lead hafnium oxide (PbHfO3) (Amm2)
functional: MACE-MPA-0 (machine-learned potential)
cell volume per atom: 14.6 Å3/atom
expt.: PbHfO3 (Pbam): volume = 14.12 Å³/atom (diffraction)